We ran HSE06 on Zn(NO3)2 [Pa-3] and found that its net moment is 0.00 μB per atom.

We ran r2SCAN on Be2SiO4 [P-1] and found that its volume is 8.8 Å³ per atom. Experiment gives Be2SiO4 (R-3) a volume of 8.82 Å³/atom (diffraction).

We ran r2SCAN on Zr30In5Bi18O(0001) [P-31m] and found that its surface energy is 0.77 J/m².

When the (11-24) surface of BaPt [P63/mmc] is calculated with r2SCAN+rVV10, the surface energy is 0.86 J/m².

When SrSnO2 [Pmmn] is calculated with HSE06+D3, the volume is 19.9 Å³ per atom.

When Sc8NiRuPd5Hg [P4/nmm] is calculated with r2SCAN, the volume is 17.9 Å³ per atom.

When ZnBeSe2(1 2 0) [Pmc2_1] is calculated with r2SCAN, the surface energy is 0.42 J/m².

When Ga2(SeO4)3 [R-3] is calculated with r2SCAN+rVV10, averaged at 300 K, the mean hole mass is 9.36 mₑ.

When RbSb [P2_12_12_1] is calculated with r2SCAN+rVV10, the volume is 41.9 Å³ per atom. As measured, RbSb (P212121) has a volume of 42.17 Å³/atom (diffraction).

We ran r2SCAN on Sc2ZrN3 [Immm] and found that its density is 5.33 g/cm³, its energy above competing phases is -1 meV/atom, its cohesive energy is 6.83 eV/atom and its states at Fermi level is 0.19 per eV per atom.

We ran r2SCAN on MgTi2N3 [Immm] and found that its energy of formation is -1.70 eV per atom.

We ran HSE06 on Pm2Zr2O7 [Ama2] (remark: 4f levels left out) and found that its theoretical band gap is 5.42 eV.